First-principles data

crystal & symmetry & functional & result & expt. \\
\hline
CuAl2-type FeGe2 & - & vdW-DF-cx & μ_spin(Fe) 1.42 μ_B & ordered moment = 1.2 μB (tetragonal Al2Cu type, for Fe) \\
spessartine (Mn3Al2Si3O12) & - & RPBE & elastic stiffness c33 250 GPa; elastic stiffness c44 74.4 GPa; elastic stiffness c66 74.4 GPa & C44 = 95.2 GPa (spessartite, garnet, single crystal, 298 K, 95 mol% spessartite) \\
monoclinic GdCd4O(BO3)3 & Cm & r2SCAN+D4 & average volume per atom 11.9 Å³/atom & volume = 12.04 Å³/atom (293 K, diffraction) \\
orthorhombic Be4Si2O7(OH)2 & Cmc21 & HSEsol & polycrystalline shear modulus G 79.1 GPa; polycrystalline Young's modulus E 174 GPa; isotropic Poisson ratio ν 0.100; elastic stiffness c11 228 GPa; elastic stiffness c12 5.0 GPa; elastic stiffness c13 23.7 GPa & - \\